InPS4 (I-4): theory against experiment

Volume
- calculated, r2SCANh: 24.88 Å³/atom
- calculated, optB86b-vdW: 24.11 Å³/atom
- calculated, HSE06+D3: 23.09 Å³/atom
- calculated, DFT (LDA): 22.58 Å³/atom
- calculated, hybrid DFT (HSE06): 25.42 Å³/atom
- calculated, revPBE: 28.12 Å³/atom
- calculated, PET-OMAD-S (machine-learned potential): 23.97 Å³/atom
- calculated, DFT-PBEsol: 23.83 Å³/atom
- calculated, PBE0: 25.29 Å³/atom
- calculated, r2SCAN0: 24.67 Å³/atom
- calculated, DFT-PBE: 26.07 Å³/atom
- calculated, r2SCAN+rVV10: 24.04 Å³/atom
- calculated, PET-MAD-S 1.6 (machine-learned potential): 25.18 Å³/atom
- calculated, DFT (r2SCAN): 24.96 Å³/atom
- expt.: 23.87 Å³/atom (diffraction)